Cd7P10 (Fdd2): theory against experiment

Volume
- lab: 21.49 Å³/atom (diffraction)
- calculated, DFT (r2SCAN): 21.86 Å³/atom
- calculated, r²SCAN+rVV10: 21.53 Å³/atom